{"compound": "3R-MoSe2", "space_group": "R3m", "system": "sheet, 4 layers", "measured": "MoSe2 (3-layer polytype, R3m): optical gap = 1.51 eV (nanostructure, 2 layers, photoluminescence)", "method": "DFT-LDA", "theoretical band gap [eV]": 0.91}
{"compound": "antifluorite Li2S", "space_group": "Fm-3m", "method": "HSE06 hybrid DFT", "theoretical band gap [eV]": 4.38}
{"compound": "AlIn2P2As", "space_group": "No. 156", "system": "(11-20) facet, film 8.3 angstroms in thickness", "method": "DFT-LDA", "theoretical band gap [eV]": 1.34}
{"compound": "ordered Zr0.5Ti0.5VSi4", "space_group": "No. 21", "method": "SCAN", "theoretical band gap [eV]": 0.00}
{"compound": "ordered CdS0.8Se0.2", "space_group": "No. 160", "system": "(11-20) facet, film 8.5 angstroms in thickness", "method": "r2SCAN meta-GGA", "theoretical band gap [eV]": 2.02}
{"compound": "ordered MoS1.5Se0.5", "space_group": "No. 8", "measured": "MoS1.5Se0.5 (alloy, P63/mmc): optical gap = 1.79 eV (1 layer, photoluminescence)", "method": "HSE06@PBE", "theoretical band gap [eV]": 1.19}
{"compound": "Nb2WRuN3", "space_group": "Imm2", "system": "(100) surface, 4.2 Å film", "method": "DFT (PBEsol)", "theoretical band gap [eV]": 0.00}
{"compound": "ordered Hg0.5Zn0.5S", "space_group": "No. 160", "method": "optB88-vdW", "theoretical band gap [eV]": 0.33}
{"compound": "Cd2NF", "space_group": "No. 166", "system": "(11-20) facet, film 5.2 angstroms in thickness", "measured": "bulk Cd2NF (alloy, Fm-3m): optical gap = 2.48 eV (298 K, UV-vis diffuse reflectance)", "method": "DFT-LDA", "theoretical band gap [eV]": 0.00}
{"compound": "ScBC", "space_group": "No. 194", "system": "(11-20) facet, film 7.3 angstroms in thickness", "method": "r2SCAN meta-GGA", "theoretical band gap [eV]": 0.00}
{"compound": "CrMoC2", "space_group": "No. 164", "method": "r2SCAN meta-GGA", "theoretical band gap [eV]": 0.00}
{"compound": "InLiAg6S4", "space_group": "No. 23", "method": "LAK", "theoretical band gap [eV]": 1.42}
{"compound": "ordered In0.75Ga0.25Te0.5Se0.5", "space_group": "No. 5", "system": "(100) facet, film 12.2 angstroms in thickness", "method": "HSE06 hybrid DFT", "remark": "doubtful: the cells may differ in a second way, such as a distortion that only some of them made, so their differences needn't come from the stated change", "theoretical band gap [eV]": 0.97}
{"compound": "WTaGe2Si2", "system": "(100)-oriented film, about 8 Å thick, orientation given in the ordered crystal's axes, with carbon in place of the outermost germanium", "method": "rev-vdW-DF2", "theoretical band gap [eV]": 0.00}
{"compound": "rhombohedral perovskite lanthanum aluminate", "system": "(11-20) facet, film 8.0 angstroms in thickness", "measured": "bulk LaAlO3 (R-3c): band gap = 5.6 eV (single crystal, optical measurement)", "method": "PBE0", "theoretical band gap [eV]": 6.07}
{"compound": "Ga3As2P", "space_group": "No. 119", "system": "(100) facet, film 8.0 angstroms in thickness", "method": "DFT-LDA", "theoretical band gap [eV]": 0.96}